First-principles data

Crystal & Space group & Case & Functional & Result & observed \\
\hline
Mg3SnO4 & Cm & - & PBEsol & density ρ 3.973 g cm⁻³; mean distance to the closest neighbouring atom 2.007 Å; a 10.82 Å; b lattice parameter 3.501 Å; length of lattice vector c 11.38 Å; β (conventional cell) 97.34 degrees & - \\
Tl3Ge & P63/mmc & - & LDA & density ρ 11.40 g cm⁻³; mean distance to the closest neighbouring atom 3.219 Å; a 6.599 Å; length of lattice vector c 5.300 Å; average of the 12 shortest interatomic distances from the Ge site 3.267 Å & - \\
BaSeO3 & P21/m & - & PBEsol & density ρ 5.155 g cm⁻³; mean distance to the closest neighbouring atom 1.924 Å; a 4.646 Å; b lattice parameter 5.642 Å; length of lattice vector c 6.792 Å; β (conventional cell) 107.0 degrees & a = 4.677, b = 5.645, c = 6.851 Å (single crystal, single-crystal X-ray diffraction, on the paper's own axes) \\
Ba2ZrSnO6 & P4/mmm & - & r2SCAN & density ρ 6.639 g cm⁻³; mean distance to the closest neighbouring atom 2.246 Å; a 4.182 Å; length of lattice vector c 8.302 Å; average of the 6 shortest interatomic distances from the Zr site 2.094 Å & - \\
GeTe & Ibam & - & r2SCAN+rVV10 & density ρ 4.632 g cm⁻³; mean distance to the closest neighbouring atom 2.766 Å; a 10.27 Å; b lattice parameter 13.94 Å; length of lattice vector c 4.013 Å; min. NN distance for Ge 2.766 Å & GeTe (R3m): density = 6.2 g/cm³ \\
AlTaO4 & Cmc21 & - & PBE & density ρ 6.143 g cm⁻³; mean distance to the closest neighbouring atom 1.851 Å; a 3.635 Å; b lattice parameter 16.12 Å; length of lattice vector c 5.018 Å; average of the 6 shortest interatomic distances from the Al site 2.091 Å & AlTaO4 (alumotantite, Pbcn): density = 7.47 g/cm³ \\
NbW2ReSe8 & Pmm2 & - & rev-vdW-DF2 & density ρ 8.510 g cm⁻³; mean distance to the closest neighbouring atom 2.540 Å; a 3.314 Å; b lattice parameter 13.12 Å; length of lattice vector c 5.738 Å; average of the 3 shortest interatomic distances from the Se site 2.550 Å & - \\
CaHg2Sb2 & I4/mmm & - & PBE+D3(BJ) & density ρ 7.950 g cm⁻³; mean distance to the closest neighbouring atom 2.978 Å; a 4.195 Å; average Sb-site bond length (first coordination sphere) 2.835 Å & - \\
ZnMnTe2 & Cm & - & PBEsol & density ρ 5.454 g cm⁻³; mean distance to the closest neighbouring atom 2.631 Å; a 7.379 Å; b lattice parameter 4.334 Å; length of lattice vector c 7.558 Å; β (conventional cell) 108.9 degrees & - \\
cubic LaAlO3 & Pm-3m & +1% uniaxial strain along [110] & PBE & density ρ 6.373 g cm⁻³; mean distance to the closest neighbouring atom 2.065 Å; minimum first-shell distance around La 2.694 Å; maximum distance from La to its first-shell neighbors 2.723 Å; mean transverse normal strain -0.211 % & unstrained LaAlO3 (perovskite, R-3c): density = 6.532 g/cm³ (from unit-cell volume) \\
AuO2 & Cmcm & +3% biaxial strain parallel to (001) & PBE+D3(BJ) & density ρ 9.011 g cm⁻³; out-of-plane strain normal to (001) -2.770 % & - \\
CSi5N8 & I-4 & - & PBEsol & density ρ 3.513 g cm⁻³; mean distance to the closest neighbouring atom 1.646 Å; a 6.370 Å; length of lattice vector c 6.162 Å; average of the 4 shortest interatomic distances from the C site 1.531 Å & - \\
HfW2Mo3C6 & P3m1 & - & r2SCAN & density ρ 11.66 g cm⁻³; mean distance to the closest neighbouring atom 2.196 Å; a 2.952 Å; length of lattice vector c 17.10 Å; average of the 6 shortest interatomic distances from the Hf site 2.322 Å & - \\
ZrPtSe4 & P2/m & - & PBE+D3(BJ) & density ρ 7.499 g cm⁻³; mean distance to the closest neighbouring atom 2.583 Å; a 5.892 Å; b lattice parameter 3.753 Å; length of lattice vector c 6.039 Å; β (conventional cell) 92.98 degrees & - \\
Ti3SSe5 & P3m1 & - & rev-vdW-DF2 & density ρ 5.014 g cm⁻³; mean distance to the closest neighbouring atom 2.524 Å; a 3.496 Å; length of lattice vector c 17.85 Å; average of the 6 shortest interatomic distances from the Ti site 2.533 Å & - \\
CdSbTe3 & C2/m & - & PBE+D3(BJ) & density ρ 6.244 g cm⁻³; mean distance to the closest neighbouring atom 2.802 Å; a 7.170 Å; b lattice parameter 12.46 Å; length of lattice vector c 7.712 Å; β (conventional cell) 107.8 degrees & - \\
AlB3Sb4 & P-6m2 & - & PBE+D3(BJ) & density ρ 5.136 g cm⁻³; mean distance to the closest neighbouring atom 2.362 Å; a 4.010 Å; length of lattice vector c 12.69 Å; average of the 3 shortest interatomic distances from the Sb site 2.362 Å & - \\
CoZnO2 & P-6m2 & - & PBEsol & density ρ 5.845 g cm⁻³; mean distance to the closest neighbouring atom 1.942 Å; a 3.364 Å; length of lattice vector c 4.531 Å; average of the 5 shortest interatomic distances from the Co site 2.072 Å & - \\
ordered Hg0.25Mg0.75S0.5Te0.5 & P3m1 & - & PBEsol & density ρ 4.399 g cm⁻³; mean distance to the closest neighbouring atom 2.565 Å; a 4.304 Å; length of lattice vector c 13.95 Å; average of the 4 shortest interatomic distances from the Mg site 2.621 Å & - \\
L10 PdNi & P4/mmm & - & PBEsol & density ρ 10.88 g cm⁻³; mean distance to the closest neighbouring atom 2.590 Å & - \\
ErNbO2 & R-3m & - & PBEsol & density ρ 10.32 g cm⁻³; mean distance to the closest neighbouring atom 2.260 Å; a 3.236 Å; length of lattice vector c 15.55 Å; average of the 6 shortest interatomic distances from the Er site 2.303 Å & - \\
Cd2AsCl & R3m & P = 2 GPa & PBE & density ρ 4.832 g cm⁻³; mean distance to the closest neighbouring atom 2.607 Å; average of the 4 shortest interatomic distances from the Cl site 2.831 Å & - \\
NiSe & P42/mmc & - & r2SCAN & density ρ 6.172 g cm⁻³; mean distance to the closest neighbouring atom 2.314 Å; a 3.494 Å; length of lattice vector c 6.068 Å; average of the 4 shortest interatomic distances from the Ni site 2.314 Å & NiSe (phase not stated): density = 7.2 g/cm³ (300 K) \\
Rb3RuF6 & I4/mmm & - & PBEsol & density ρ 3.946 g cm⁻³; mean distance to the closest neighbouring atom 2.199 Å; a 6.470 Å; length of lattice vector c 9.479 Å; average of the 4 shortest interatomic distances from the Ru site 1.959 Å & - \\